Simulation summary

AlB2P2As (Imm2), +1% biaxial strain in the (100) plane by LDA+SOC (remark: doubtful: the gap is so narrow that the bands may be crossed or inverted) => calculated minimum direct energy gap 0.180 eV
RbBiS<sub>2</sub> (R3m, #160) by DD-RSH-CAM => calculated minimum direct energy gap 2.571 eV
Ag<sub>2</sub>InAlSeS<sub>3</sub> (P1, #1) by HSE06 => calculated minimum direct energy gap 2.079 eV
Na<sub>3</sub>LaO<sub>3</sub> (Pm-3m, #221) by LDA => calculated minimum direct energy gap 0.820 eV
CaCdSn<sub>3</sub>O<sub>8</sub> (Cm, #8) by r2SCAN => calculated minimum direct energy gap 2.703 eV
MgAu2SiTe4 (I-42m) by OFR2 (remark: doubtful: the gap is so narrow that the bands may be crossed or inverted) => calculated minimum direct energy gap 0.084 eV
K<sub>2</sub>TlInCl<sub>8</sub> (I-4, #82), P = 3 GPa by AM05 => calculated minimum direct energy gap 2.691 eV
ZnGa<sub>6</sub>SiN<sub>8</sub> (P-42m, #111) by HISS+SOC => calculated minimum direct energy gap 3.898 eV
Ba<sub>2</sub>ZrSnO<sub>6</sub> (P4/mmm, #123) by MS0 => calculated minimum direct energy gap 3.144 eV; vs measured: BaZr0.5Sn0.5O3 (alloy, Pm-3m): band gap 4.2 eV (UV-vis diffuse reflectance at room temperature)
SrZrO<sub>2</sub>S (P4mm, #99) by HSE06 => calculated minimum direct energy gap 4.668 eV, hole effective mass m<sub>h</sub>* harmonically averaged over directions 1.065 mₑ
SbBr<sub>3</sub> (antimony(III) bromide) (P-1, #2) by TPSSh => calculated minimum direct energy gap 2.774 eV
K<sub>5</sub>CuO<sub>4</sub> (C2/m, #12) by HSE06 => calculated minimum direct energy gap 2.569 eV
MgSnO<sub>3</sub> (magnesium metastannate) (Pnma, #62) by HSE06 => calculated minimum direct energy gap 4.083 eV
SrCaSc<sub>2</sub>P<sub>2</sub>O<sub>2</sub> (Pm, #6) by rVV10 => calculated minimum direct energy gap 1.733 eV
BeZnTe<sub>2</sub> (Pmn2<sub>1</sub>, #31), under uniaxial strain of -1.2% in the [001] direction by r2SCAN0 => calculated minimum direct energy gap 3.486 eV
AuSeH (P-1, #2) by rev-vdW-DF2 (remark: doubtful: the gap is so narrow that the bands may be crossed or inverted) => calculated minimum direct energy gap 1.024 eV
Rb<sub>3</sub>TlCl<sub>4</sub> (I4/mmm, #139), +3% equibiaxial strain in (100) by DD-RSH-CAM => calculated minimum direct energy gap 6.663 eV
Sr<sub>4</sub>Au<sub>4</sub>As<sub>3</sub>P (Imm2, #44) by PBEsol (remark: doubtful: the gap is so narrow that the bands may be crossed or inverted) => calculated minimum direct energy gap 0.093 eV
KNaBa2Br6 (R3) by evGW@r2SCAN => calculated minimum direct energy gap 7.611 eV
CsBrF<sub>2</sub> (R-3m, #166), -1.5% equibiaxial strain in (0001) by HSE06 => calculated minimum direct energy gap 4.900 eV
half-Heusler TiCoAs (F-43m, #216), P = 8 GPa by TASK => calculated minimum direct energy gap 2.491 eV
rutile SnO2 (P42/mnm), -3.6% biaxial strain in the (100) plane by HSE06 => calculated minimum direct energy gap 3.445 eV, strain energy per atom 30.08 meV per atom, mean in-plane stress (negative in compression) -11.16 GPa; vs measured: unstrained SnO2 (rutile, P42/mnm): band gap 3.8 eV (powder, UV-vis-NIR diffuse reflectance)
Li<sub>7</sub>TaO<sub>6</sub> (R3, #146) by HSE06 => calculated minimum direct energy gap 6.337 eV
Na6S2Se (I4/mmm) by HSE06 => calculated minimum direct energy gap 3.248 eV
alpha-germanium(II) telluride (R3m, #160), [0001]–[1-100] shear strain: +1.5% by HISS+SOC => calculated minimum direct energy gap 1.199 eV, strain energy per atom 0.611 meV per atom, shearing stress (τ) 0.447 GPa
Cu2CdTiS4 (I-42m), -0.5% uniaxial strain along [100] by GLLB-SC => calculated minimum direct energy gap 1.838 eV
BaZnO2 (Cmcm), -1% biaxial strain in the (010) plane by HSE06 => calculated minimum direct energy gap 3.931 eV, strain energy per atom 1.811 meV per atom, mean in-plane stress (negative in compression) -1.863 GPa
Cd2Hg2ZnS5 (R3m), -1.5% biaxial strain in the (0001) plane by r2SCAN => calculated minimum direct energy gap 0.559 eV
ThTlInF<sub>6</sub> (P-6, #174), (0001) plane strained biaxially by +3%, remaining dimensions unchanged by HSE06 => calculated minimum direct energy gap 3.586 eV, strain energy per atom 9.051 meV per atom, mean in-plane stress (negative in compression) 2.473 GPa
Al<sub>2</sub>B<sub>3</sub>N<sub>5</sub> (I-4m2, #119), P = 2 GPa by HSE06 => calculated minimum direct energy gap 4.628 eV
KNa<sub>2</sub>Sb (Fm-3m, #225), (001) plane strained biaxially by +1.6%, remaining dimensions unchanged by GLLB-SC => calculated minimum direct energy gap 2.337 eV; vs measured: KNa2Sb (cubic, Fm-3m): band gap 1.0 eV (p-type photocathode)
Ge3SeS5 (R3) by HSE06+D3(BJ) => calculated minimum direct energy gap 1.487 eV, hole effective mass m<sub>h</sub>* harmonically averaged over directions 0.451 mₑ